Computed values

According to MN15-L, B5H9 [I4mm, #107] has a m_e* of 1.35 m0.

At the WC level, YCoOsGe2 [I-4m2, #119] shows an electronic DOS in a window of about ±0.2 eV centered on the Fermi energy of 0.444 states/eV per atom.

According to vdW-DF2, Fe2GaSi [P4/mmm, #123] (remark: doubtful: it includes the strain energy of another functional's geometry) has a formation energy per atom of 0.23 eV/atom.

At the GGA-PBEsol level, TiRu6Si5 [Cmmm, #65] (uniaxial strain ε = +0.5% along [010]) shows a calculated electronic band gap of 0.00 eV.

At the r2SCAN+D3(BJ) level, Nb2Re2S7Te [Pm, #6] shows a K_0 of 54 GPa.

According to GGA-PBEsol, Ti6ZnGa [Pm-3, #200] (+3% (001) biaxial strain) has a volume per atom of 16.3 Å3/atom.

According to DFT-LDA, Bi2CN2O2 [P-3m1, #164] has a formation energy per atom of -0.71 eV/atom.

At the WC level, YCo2As2 [I4/mmm, #139] shows a volume per atom of 15.4 Å3/atom.

According to r²SCAN, VNiSi [Pnma, #62] (uniaxial strain ε = +1.2% along [001]) has a d_max from Si to its first coordination shell of 2.547 angstrom and a strain averaged over the two transverse directions of -0.415 %.

At the HSEsol level, Sb4As2SeS2 [P1, #1] (Cm ordering) shows a calculated electronic band gap of 0.00 eV.

According to HSE, RbK2Cu3P2 [R-3m, #166] has a calculated minimum direct band gap of 2.072 eV, a Voigt–Reuss–Hill shear modulus of 13.20 GPa, a Hill-averaged Young's modulus of 34.02 GPa, a second-order elastic constant C11 of 43.38 GPa, a second-order elastic constant C12 of 12.40 GPa and a second-order elastic constant C13 of 20.44 GPa.

At the SevenNet-0 (machine-learned potential) level, SrAu2GeS2Se2 [P1, #1] (remark: doubtful: it relaxed to a cell whose proportions differ from the given one's by over 8%) shows a K_0 of 7 GPa.

At the r²SCAN level, LiGeP [P63mc, #186] (remark: doubtful) shows a lattice constant c of 10.10 angstrom.

According to MACE-MPA-0 (machine-learned potential), SrHfS3 [R-3] has a second-order elastic constant C44 of 18.35 GPa, a Poisson's ratio (Voigt–Reuss–Hill average) of 0.343, an isotropic aggregate V_P of 4.160 km/s, a v_t (polycrystal) of 2.035 km/s and a Θ_D (elastic) of 230.6 K.

Experiment gives NaOH (Cmcm) a density of 2.03 g/cm³. At the GGA-PBEsol level, NaOH [R3m, #160] shows a cell length a of 3.747 angstrom, a lattice constant c of 7.387 angstrom and a ρ_calc of 2.218 g/cc.

At the DD-RSH-CAM level, SrH2F4 [Fddd] shows a calculated minimum direct band gap of 14.14 eV.

According to PET-OMat-S (machine-learned potential), BaAu2P2 [I4/mmm] has a volume per atom of 21.8 Å3/atom.

At the GGA-PBEsol level, HgCu2SbS4 [I-42m] shows an electronic DOS in a window of about ±0.2 eV centered on the Fermi energy of 0.408 states/eV per atom.

At the GGA-PBEsol level, Li4Sc3InTe8 [C2/m] shows a formation energy per atom of -1.00 eV/atom.

According to mBJ, Ag3AsSe3 [R3c, #161] (+1.5% (0001) biaxial strain) (remark: doubtful) has a m_e* of 0.48 m0.

According to HSE06+BSE, XeC2O4F2 [C2/m, #12] ((100) biaxial strain, ε_∥ = -4.5%, ε_⊥ = 0) has a binding energy of the lowest Q = 0 exciton of 3.638 eV.

At the DD-PBE0 level, ZnAlPSe [R3m, #160] shows a calculated minimum direct band gap of 3.046 eV.

At the r2SCAN+D3(BJ) level, 1T-HfS2 [P-3m1, #164] (uniaxial strain ε = +2% along [0001]) shows a volume per atom of 22.6 Å3/atom.

At the vdW-DF2 level, C20H16Br2 [P-1, #2] shows a m_e* of 1.70 m0.

At the vdW-DF-cx level, CrAl4 [I4/m, #87] (alternating spin-up and spin-down (001) planes) shows a net magnetization of 0.00 μ_B/atom.

At the rev-vdW-DF2 level, N [C2221, #20] (pressurized to 0.5 GPa) shows a volume per atom of 18.7 Å3/atom.

Experimentally, unstrained CoFe (Pm-3m) has a volume of 11.66 Å³/atom (diffraction). According to EAM (force field), B2 CoFe [Pm-3m, #221] (uniaxial strain ε = +0.8% along [001]) has a volume per atom of 11.4 Å3/atom.

According to PET-OMAD-S (machine-learned potential), LiCuAlGaSe4 [Ama2, #40] has a K_0 of 54 GPa.

At the GGA-PBEsol level, Zr6MoWN12 [Cm, #8] (ε = +1.5% along [010], all other strain components zero) shows a m_e* of 0.90 m0.

At the GGA-PBEsol level, fergusonite LuTaO4 [C2/c, #15] (-1% (100) biaxial strain) shows a m_e* of 1.49 m0.

According to r2SCAN+D3(BJ), Ta4SeS11 [Pm] (+1% biaxial strain in the (010) plane) has a d_max from Se to its first coordination shell of 2.632 angstrom and an out-of-plane strain normal to (010) of -0.238 %.

At the GGA-PBEsol level, YNiIn5 [P4/mmm] shows a formation energy per atom of -0.35 eV/atom.